First-principles data

Experiment gives Sc2Sb (P4/nmm) a volume of 23.09 Å³/atom (293 K, diffraction). We ran PBE on Sc2Sb in P4/nmm and found that its volume is 23.4 Å³/atom. When trigonal BaMnSbO6 in P312 is calculated with r2SCAN+U, the net magnetization is 0.22 μ_B/atom. In the lab, FeAsO4 (P21/c) shows a volume of 12.36 Å³/atom (diffraction). When orthorhombic FeAsO4 in C2221 is calculated with r2SCAN+U, the volume is 16.1 Å³/atom. We ran r2SCAN on orthorhombic TlPbErO3 in Pnma and found that its volume is 17.9 Å³/atom. When NiB in Cmcm is calculated with PBE, the net magnetization is 0.00 μ_B/atom. We ran r2SCAN on cubic K2Mg2Be3F12 in P213 and found that its calculated density is 2.66 g cm⁻³, its decomposition energy ΔEd (compound minus competing phases) is 1 meV atom⁻¹ and its crystal binding energy relative to isolated atoms is 4.97 eV per atom. We ran r2SCAN+rVV10 on monoclinic KBiO2 in C2/c and found that its calculated density is 6.31 g cm⁻³, its decomposition energy ΔEd (compound minus competing phases) is -46 meV atom⁻¹ and its crystal binding energy relative to isolated atoms is 3.84 eV per atom. We ran r2SCAN on rhombohedral Ca2TeI2 in R-3m and found that its ε∞ (r2SCAN) is 4.27. When Cd- and O-doped GaSe (N_Cd = 10^18.3 cm⁻³, N_O = 10^20.3 cm⁻³, T_growth = 900 °C, anion share = 1) is calculated with HSE06 defect energies in mass-action equilibrium, the log10 of the p-type carrier density in 1/cm³ is 16.53. When the (2-1-16) facet of rhombohedral Er3Pt2 in R-3 is calculated with r2SCAN, the surface formation energy is 1.19 J/m2. We ran r2SCAN+D4 on monoclinic LuTeBr in P21/m and found that its calculated density is 6.17 g cm⁻³. When rhombohedral Rb2Ba5Au10Sn2 in R-3m (no spin) is calculated with PBE, the E_f is -0.64 eV per atom.